Calculated properties

cubic double perovskite barium magnesium tungstate by DFT-HSE06 (remark: of the electrons alone, at long wavelengths) -> refractive index 2.01, double refraction 0.000
orthorhombic BaHo₂ZnO₅ [#62] by DFT-PBE (remark: of the electrons alone, at long wavelengths) -> refractive index 2.13, double refraction 0.0235
zincblende cadmium(II) telluride [#216] by DFT (LDA) (remark: of the electrons alone, at long wavelengths) -> refractive index 3.05, double refraction 0.000; vs lab value: refractive index = 2.67 (at 2000 nm)
rocksalt rubidium fluoride [#225], on the r2SCAN structure by r²SCAN with independent particles and HSE06's gap, at long wavelengths -> refractive index 1.43, double refraction 0.000; vs lab value: refractive index = 1.394 (at 750 nm)
triclinic BaZnP₂O₇ (barium zinc diphosphate) [#2] by HSE06+D3 (remark: of the electrons alone, at long wavelengths) -> refractive index 1.67, double refraction 0.0419
monoclinic Zn₂Te₃O₈ [#15] by r²SCAN+D3 (remark: of the electrons alone, at long wavelengths) -> refractive index 2.03, double refraction 0.247
cubic barium difluoride, on the r2SCAN structure by r²SCAN with independent particles and r²SCAN's gap, at long wavelengths -> refractive index 1.54, double refraction 0.000; vs lab value: refractive index = 1.5 (rounded value)
cubic ScF₃ (scandium trifluoride) [#221] by HSEsol (remark: of the electrons alone, at long wavelengths) -> refractive index 1.43, double refraction 0.000; vs lab value: refractive index = 1.4 (single crystal, refractometry at 589 nm)
cubic NaI (sodium iodide) [#225], on the r2SCAN+rVV10 structure by r²SCAN+rVV10 with independent particles and r²SCAN+rVV10's gap, at 589 nm -> refractive index 1.93, double refraction 0.000; vs lab value: refractive index = 1.775 (Tl-activated)
orthorhombic elemental iodine by HSEsol (remark: of the electrons alone, at long wavelengths) -> refractive index 2.86, double refraction 2.01; vs lab value: refractive index = 3.34 (at 1800 nm)
CoTa2O6 [P42/mnm], on the r2SCAN+rVV10 structure by DFT-HSE06 (remark: on the structure from r²SCAN+rVV10, of the electrons alone, at long wavelengths) -> refractive index 2.20, double refraction 0.0798
rhombohedral BiSbTeSe₂ [#160] by revPBE (remark: it relaxed far from the starting structure; of the electrons alone, at long wavelengths) -> refractive index 3.60, double refraction 2.33
rocksalt muriate of potash [#225], on the r2SCAN+rVV10 structure by r²SCAN+rVV10 with independent particles and r²SCAN+rVV10's gap, at long wavelengths -> refractive index 1.58, double refraction 0.000; vs lab value: refractive index = 1.5 (at 2500 nm)
rhombohedral Be₂SiO₄ (beryllium orthosilicate) [#148] by r²SCAN+D3 (remark: of the electrons alone, at long wavelengths) -> refractive index 1.66, double refraction 0.0143; vs lab value: refractive index = 1.654 (phenacite, at 589 nm, single listed index), size of the birefringence = 0.016 (phenakite, single crystal, at 589 nm)
monoclinic K₂Mo₃O₁₀ (dipotassium trimolybdate) [#15], on the r2SCAN+D4 structure by DFT-r2SCAN (remark: of the electrons alone, at long wavelengths) -> refractive index 1.79, double refraction 0.0878
rutile stannic oxide, on the r2SCAN+rVV10 structure by DFT-r2SCAN (remark: of the electrons alone, at long wavelengths) -> refractive index 2.02, double refraction 0.0864; vs lab value: refractive index = 2 (at 589 nm), size of the birefringence = 0.098 (cassiterite, at 589 nm)